DFT results

Within PET-OMAD-S (machine-learned potential), ordered Sn0.875Si0.125 (space group R3m) ((11-20) biaxial strain, ε = +0.75%) is found to have an E(ε) − E(0) of 0.895 meV/atom and an average in-plane normal stress (+ tensile, − compressive) of 0.585 GPa. RbK2TaSe4 (space group I-42m) was studied in N12, where its cell volume per atom equals 37.5 A^3/atom. ordered In0.8Ga0.2As (space group Imm2) (-1% [100] uniaxial strain) was studied in HSE12s, where its calculated bandgap energy equals 0.56 eV. When In0.8Ga0.2As (alloy, zinc blende, F-43m) is measured, the band gap is 0.52 eV (film, 300 K, photoluminescence). Within PET-OMat-S (machine-learned potential), Zr4Co4ZnAg (space group C2/m) is found to have a modulus of rigidity (Hill average) of 32.66 GPa, an isotropic Young's modulus in the Voigt–Reuss–Hill (VRH) scheme of 90.70 GPa, a highest Γ-point phonon frequency of the simulation cell of 257.1 cm^-1, a ΔE_mix vs. Immm Zr2Co2Ag and Immm Zr2Co2Zn of 2.153 meV/atom, a Poisson's ratio (Hill) of 0.388 and a longitudinal sound speed in the polycrystalline material of 4.755 km/s. Within AFQMC, CdBeSeTe (space group Pmm2) is found to have a cohesive energy of the solid of 3.007 eV per atom. SrLaSi2 (space group Pmc21) was studied in PBEsol, where its room-temperature resistivity equals 102.3 micro-ohm cm. RbBrF6 (space group R-3m) ((10-10) biaxial strain, ε = +1.5%) was studied in WC, where its E(ε) − E(0) equals 0.574 meV/atom and its average in-plane normal stress (+ tensile, − compressive) equals 0.390 GPa. Ga4BAs3Sb2 (space group Cm) was studied in HSEsol+SOC, where its calculated minimum direct energy gap equals 1.148 eV and its harmonic average of the effective mass of holes over crystal directions equals 0.133 mₑ. Within r2SCAN, ordered Sr1.75Ca0.25As (space group C2/m) is found to have a mean nearest-neighbor distance dNN(Sr) of 3.199 Å and a mean nearest-neighbor distance dNN(Ca) of 3.248 Å. Within HSE06, monoclinic Y2O3 (+0.75% [100] uniaxial strain) is found to have a lowest ω_opt(Γ) (< 0 if imaginary) of 92.51 cm^-1. Within r²SCAN-L, Ni10SnGe (space group C2/m) is found to have a degree of spin polarisation around EF of -32.37 % and a highest spin magnetic moment among all atomic sites of 0.318 μ_B. Ba2HfSe4 (space group I4/mmm) was studied in PBEsol+D3(BJ), where its calculated bandgap energy equals 0.30 eV. Within PBEsol, Ga4Al2As3P3 (space group P3m1) (remark: without LO-TO splitting) is found to have a maximum zone-center phonon frequency (no LO-TO splitting) of 436 cm^-1. Li2HfCl6 (space group R-3) was studied in SevenNet-l3i5+D3(BJ) (machine-learned potential), where its lowest ω_opt(Γ) (< 0 if imaginary) equals 77.46 cm^-1. Sn2Si2CGe3 (space group Amm2) (uniaxial strain ∥ [001]: -4.5%, transverse dimensions constant) was studied in PBEsol (remark: doubtful: the k-mesh, or the interpolation on it, may be too coarse), where its DOS near EF (about ±0.2 eV) equals 0.151 states/eV per atom. MoSnO2 (space group C2/m) was studied in rVV10, where its E_form equals -1.32 eV per atom. Within HSE06, TaWMoSi6 (space group Fmm2) is found to have a cell volume per atom of 13.7 A^3/atom. Ba2FeTaO6 (space group Fm-3m) was studied in r²SCAN+rVV10 (remark: not the ground state), where its cell volume per atom equals 13.2 A^3/atom. Within HSE06, La2YGa (space group P4/mmm) is found to have a lowest ω_opt(Γ) (< 0 if imaginary) of -42.80 cm^-1. Within r2SCAN, Cu3PSe4 (space group P-43m) is found to have a DOS near EF (about ±0.2 eV) of 0.313 states/eV per atom. In2Al4P3Bi3 (space group P3m1) (on the lattice of In2Al4P3Sb3) was studied in LDA, where its calculated bandgap energy equals 0.00 eV. Within HSE12s, Mn2Fe3 (space group Fmmm) (under 12 GPa pressure) (remark: doubtful: it relaxed to a cell whose proportions differ from the given one's by over 8%) is found to have a cell volume per atom of 13.8 A^3/atom. Within PBEsol, YRu (space group P63/mmc) is found to have a B0 of 109 GPa. Within r2SCAN, InGa2Al3Sb6 (space group P3m1) is found to have a calculated minimum direct energy gap of 0.296 eV. CaTe (space group P63/mmc) was studied in HISS, where its calculated minimum direct energy gap equals 3.305 eV. MgHg6Se6Te (space group R3m) was studied in PET-OMat-S+D3(BJ) (machine-learned potential), where its B0 equals 46 GPa. Within PET-OMat-S (machine-learned potential), MgHg2ZnSeTe3 (space group Cm) is found to have an E_form of -0.44 eV per atom. SbNbO4 (space group Cmc21) (-0.8% biaxial strain in the (001) plane) was studied in SG4, where its E(ε) − E(0) equals 1.335 meV/atom and its average in-plane normal stress (+ tensile, − compressive) equals -1.784 GPa. normal spinel Mg2TiO4 was studied in SCAN+rVV10, where its cell volume per atom equals 10.4 A^3/atom. Sn7C (space group P-43m) was studied in optB88-vdW, where its DOS near EF (about ±0.2 eV) equals 0.392 states/eV per atom. NbPtGe (space group P63mc) (same cell size and shape as ZrPtGe) was studied in SOGGA, where its calculated bandgap energy equals 0.00 eV. When unstrained NbPtGe (Pnma) is measured, the band gap is 0 eV (metallic, no gap). Within PET-OMAD-S (machine-learned potential), RbZnScBr6 (space group P312) is found to have a cell volume per atom of 33.6 A^3/atom.